DFT results

Experimentally, GaP (F-43m) has a volume of 20.24 Å³/atom (diffraction). According to DFT-LDA, gallium(III) phosphide has a cell volume per atom of 19.9 Å³ per atom.